formula & symmetry & system & method & remark & result & experimental value \\
\hline
Al2 In1 Sb3 & P3m1 & (11-20) slab, d$_{slab}$ = 9.0 Å & DFT (PBE) & - & CBM depth below vacuum 3.94 eV & - \\
Al2 In1 N4 Sc1 & R-3m & - & PET-MAD-S 1.6+D3(BJ) (machine-learned potential) & - & single-crystal elastic constant C44 146.0 GPa; ν (Hill average) 0.222; longitudinal wave speed c$_{L}$ in a polycrystal 8.872 km s⁻¹; transverse sound velocity v$_{t}$ of the polycrystalline aggregate 5.304 km s⁻¹; Debye temperature from elastic wave velocities 812.3 K & - \\
1H-CaAlSi & P-6m2 & (11-20) surface, 4.2 Å film & DFT (PBE) & - & surface energy γ 1.01 J/m² & - \\
NbWTi2O8 & Cm & - & PW91 & doubtful: it includes the strain energy of another functional's geometry & heat of formation -2.69 eV per atom & - \\
Ge2 Se3 Sn1 & Cm & - & DFT (PBEsol) & - & heat of formation -0.30 eV per atom & - \\
Mo2 Nb1 S8 W1 & Pmm2 & - & r2SCAN+rVV10 & - & electronic density of states near the Fermi level (within about 0.4 eV) 0.280 states/eV per atom & - \\
N3 Sc2 Y1 & Immm & (0 1 0) slab, d$_{slab}$ = 7.0 Å & DFT (PBE) & - & surface energy γ 1.07 J/m² & - \\
L12 TiPt$_{3}$ & Pm-3m & (1 1 1) slab, d$_{slab}$ = 9.0 Å & DFT (PBEsol) & - & electronic density of states near the Fermi level (within about 0.2 eV) 0.502 states/eV per atom & - \\
Pb4 S2 Se1 Te1 & C2/m & (1 0 0) slab, d$_{slab}$ = 21.1 Å & revTPSS & - & ionization energy 5.18 eV & - \\
Al1 As1 Ga3 P3 & R3m & neutral P-site vacancy (V$_{\mathrm{P}}$) (site 2 of 3), supercell of 32 atoms & PBE+D3(BJ) & - & computed E$_{gap}$ (HOMO-LUMO) 0.000 eV & - \\
TaSiC2 & P3m1 & - & DFT (PBE) & - & electronic density of states near the Fermi level (within about 0.4 eV) 0.355 states/eV per atom & - \\
Al1 Ga4 N3 P2 & R3m & (11-20) slab, d$_{slab}$ = 5.1 Å & r2SCAN meta-GGA & - & ionization energy 5.36 eV & - \\
rocksalt NiO & - & (0 0 1) slab, d$_{slab}$ = 6.1 Å & PET-OMAD-S (machine-learned potential) & - & surface energy γ 0.50 J/m² & - \\
Ge1 Hf1 O8 Si1 Zr1 & Pm & - & DFT (PBEsol) & doubtful & hole effective mass (harmonic mean over directions) 3.040 mₑ & - \\
Cd1 Mg1 Se5 Zn3 & R3m & (11-20) slab, d$_{slab}$ = 8.2 Å & HSE06 hybrid DFT & - & CBM depth below vacuum 3.49 eV & - \\
Ca1 Mg5 Te6 & Cm & Ga substitutional on Mg (Ga$_{\mathrm{Mg}}$) (site 5 of 5), 20% Ga doping & DFT (PBEsol) & - & a 23.45 Å; length of lattice vector b 5.061 Å; c 6.791 Å; ⟨d$_{NN}$⟩ (dopant site, 4-fold coordination) 2.736 Å; relative change in volume per atom -3.679 % & - \\
Hg1 Mg1 S2 & R3m & Li substitutional on Mg (Li$_{\mathrm{Mg}}$), 1 out of 7 & PET-OMat-S (machine-learned potential) & - & substitutional energy 1.29 eV & - \\
CuAl2-type Zr$_{2}$Ni & - & - & DFT (PBE) & - & a 6.507 Å; c 5.239 Å & a = 6.509, c = 5.259 Å (303 K, powder XRD) \\
B2 ScAl & - & W substitutional on Sc (W$_{\mathrm{Sc}}$), 1 out of 16 & DFT-LDA & - & electronic density of states near the Fermi level (within about 0.4 eV) 0.688 states/eV per atom & - \\
hexagonal MoP & - & (11-20) slab, d$_{slab}$ = 8.0 Å & DFT (PBEsol) & - & surface energy γ 2.74 J/m² & - \\
Ge2 O8 Si1 Sn1 & Cmm2 & neutral Sn-on-Ge antisite defect (Sn$_{\mathrm{Ge}}$) (site 2 of 2), supercell of 24 atoms & DFT-LDA & - & computed largest energy gap near the Fermi level 1.947 eV; computed E$_{gap}$ (HOMO-LUMO) 1.947 eV & - \\
Mo2SSe2Te & P3m1 & - & PBE+D3(BJ) & - & a 3.298 Å; c 12.78 Å & - \\
tetragonal AgI & P4/nmm & - & PBE+D3(BJ) & - & a 4.391 Å; c 6.256 Å; crystallographic density D$_{x}$ 6.463 g cm⁻³; mean nearest-neighbor separation 2.893 Å; average spacing between neighboring layers 6.256 Å & AgI (cubic): density = 5.67 g/cm³ \\
F4 Pb1 & I4/mmm & 2D form, 1L & PBE0@PBE & doubtful: the k-points may have missed a band edge, or a crossing of bands & ionization energy 12.80 eV & - \\
F6 In1 Sc1 & R-3 & - & DFT-LDA & doubtful: it relaxed to a cell whose proportions differ from the given one's by over 8% & computed electronic band gap 5.94 eV & - \\
HgTe & F-43m & (110) surface, 6.9 Å film & HSE06 hybrid DFT & - & ionization energy 5.33 eV & HgTe (F-43m): ionisation energy = 5.5 eV (photoelectric threshold) \\
B2 Co1 Fe2 Ni1 & Fmm2 & (1 1 0) slab, d$_{slab}$ = 5.4 Å & DFT (PBE) & - & mean nearest-neighbor separation 2.048 Å; slab thickness between the outermost nuclei 4.690 Å; minimum distance between any two atoms 1.959 Å & - \\
Ge2 Mo1 W1 & P-3m1 & - & DFT (PBEsol) & - & heat of formation 0.02 eV per atom & - \\
Al1 As2 In4 N4 Sc1 & P3m1 & - & PET-MAD-S 1.6 (machine-learned potential) & - & incompressibility 99 GPa & - \\
Cu1 Pt1 S1 Te1 & I-4m2 & - & SevenNet-l3i5 (machine-learned potential) & - & Γ-point frequency of the computational cell's topmost phonon branch 306.4 cm-1 & - \\
Ge1 O4 Sn1 & Pnc2 & - & DFT (PBEsol) & - & a 5.016 Å; length of lattice vector b 4.567 Å; c 5.551 Å & - \\
Mo1 W1 & Cmmm & (0 1 0) slab, d$_{slab}$ = 4.5 Å & DFT (PBE) & - & electronic density of states near the Fermi level (within about 0.2 eV) 1.004 states/eV per atom & - \\